| formula | space group | theory | volume [Å^3/atom] | experiment |
|---|---|---|---|---|
| Mg2Cu6C | Fm-3m | PET-MAD-S 1.6 (machine-learned potential) | 12.2 | - |
| Ti3Au2NiInAl2 | Amm2 | DFT-r2SCAN | 16.2 | - |
| LiBaInSb2 | I-4m2 | PET-OMat-S (machine-learned potential) | 30.8 | - |
| ordered Cd0.125Hg0.5Zn0.375Te | P3m1 | DFT-PBEsol | 32.0 | - |
| LaRuAsO | P4/nmm | DFT-HSE06 | 18.0 | - |
| β-YDS | - | DFT-PBEsol | 13.0 | volume 12.92 Å³/atom (280 K, diffraction) |
| MgPbSe2 | P-3m1 | vdW-DF3-opt2 | 24.9 | - |
| LaAuZnGa2 | I-4m2 | vdW-DF3-opt1 | 19.8 | - |